First-principles data

HSE predicts that the Ni$_{5}$O$_{8}$(100) surface (No. 12) (d$_{slab}$ = 13.5 Å) (remark: not the ground state) has a maximum atom-resolved spin moment of 1.704 Bohr magnetons.

r²SCAN+SOC predicts that Ti$_{4}$Rh$_{2}$Pt$_{2}$CuAg$_{3}$Al$_{4}$ (No. 121) has a volume of 15.1 A^3/atom.

r²SCAN+SOC gives a (010) slab of Cu$_{2}$SnS$_{3}$ (dicopper tin trisulfide) (No. 44) (d$_{slab}$ = 11.4 Å) a surface energy of 0.36 J/m^2.

HISS+SOC gives a (11$\bar{2}$0) slab of KBrF$_{6}$ (potassium hexafluorobromate) (No. 166) (d$_{slab}$ = 3.8 Å) a theoretical bandgap of 5.67 eV.

r²SCAN predicts that the InAuAs$_{2}$(010) surface (No. 12) (d$_{slab}$ = 7.4 Å) has a surface energy of 0.69 J/m^2.

HISS gives BaRuTeO$_{6}$ (No. 149) a theoretical bandgap of 3.24 eV.

r²SCAN gives the (101) surface of Sc2PdCu2 (I4/mmm) (9.6 Å film) a theoretical bandgap of 0.00 eV.

r²SCAN predicts that Zn$_{2}$TaN$_{3}$ (No. 36) has a theoretical bandgap of 2.66 eV. When Zn2TaN3 (alloy, P63mc) is measured, the band gap is 2.4 eV (film, UV-Vis absorption).

LDA gives the point defect $\mathrm{Al_{V}}$ (site 1 of 2) in TaWV$_{2}$S$_{8}$ (No. 25) (substituted fraction x = 1/4) a density of states N(E) averaged over approximately E$_{F}$ ± 0.4 eV of 0.572 states/eV per atom and a maximum atom-resolved spin moment of 0.000 Bohr magnetons.

PET-MAD-S 1.6 (machine-learned potential) predicts that In$_{4}$GaAs$_{2}$Sb$_{3}$ (No. 119) has a C$_{44}$ of 32.09 GPa, a Poisson's ratio (Hill) of 0.284, an estimated Vickers hardness (empirical correlation) of 3.677 GPa, an aggregate compressional wave velocity V$_{P}$ of 3.801 km/s, an aggregate shear-wave velocity V$_{S}$ of 2.086 km/s and a Θ$_{D}$ (elastic) of 220.4 K.

optB88-vdW gives Se substituting for O (site 5 of 5) in monoclinic Y2O3 (C2/m) (1 in 18) (remark: doubtful: it includes the strain energy of another functional's geometry) a substitutional energy of 4.75 eV.

LDA gives the YCo$_{4}$Sn$_{2}$Ge$_{4}$(001) surface (No. 121) (d$_{slab}$ = 12.5 Å) a work function Φ of 4.98 eV.

vdW-DF2 gives the CaNiO$_{3}$(100) surface (No. 140) (d$_{slab}$ = 7.6 Å) a magnetic moment per atom of 0.12 μ_B/atom.

HSE gives the MoGeO$_{2}$(11$\bar{2}$0) surface (No. 166) (d$_{slab}$ = 4.2 Å) (remark: doubtful: it includes the strain energy of another functional's geometry) a surface energy of 1.11 J/m^2.

r²SCAN predicts that the point defect $\mathrm{Ta_{Nb}}^{×}$ (site 1 of 5) in TaNb$_{5}$V$_{2}$C$_{4}$ (No. 6) (24-atom supercell, referenced to the pure elements) has a defect formation energy of -0.18 eV.

MS1 gives the point defect $\mathrm{Ni_{Hf}}^{×}$ (next to 7 Hf, 4 Ni and 4 Ta) in Hf$_{3}$TaNi$_{2}$ (No. 42) (36-atom supercell, referenced to the pure elements) (remark: doubtful: it includes the strain energy of another functional's geometry) a defect formation energy of 0.38 eV.